Calculations on gallium(III) arsenide (+1.5% shear strain between [110] and [001]) with bond-order (force field) (remark: without LO-TO splitting) yield a highest optical phonon frequency at Γ of 306 cm-1. In the lab, unstrained GaAs (F-43m) shows a highest zone-centre phonon of 267.5 cm⁻¹ (zone-centre TO phonon).
Calculations on hcp elemental silver with r²SCAN (remark: doubtful: it includes the strain energy of another functional's geometry) yield an E − E_fcc of 1.01 meV per atom.
Calculations on rock-salt ScN (Fm-3m) (+2% biaxial strain in the (001) plane) with AM05 yield a minimum optical phonon frequency ω_min at the Γ point (imaginary modes negative) of 233.0 cm-1.
With PBE, we obtain for K2ClBr (R-3m) (-1.6% biaxial strain in the (0001) plane) a cell volume per atom of 34 Å3/atom.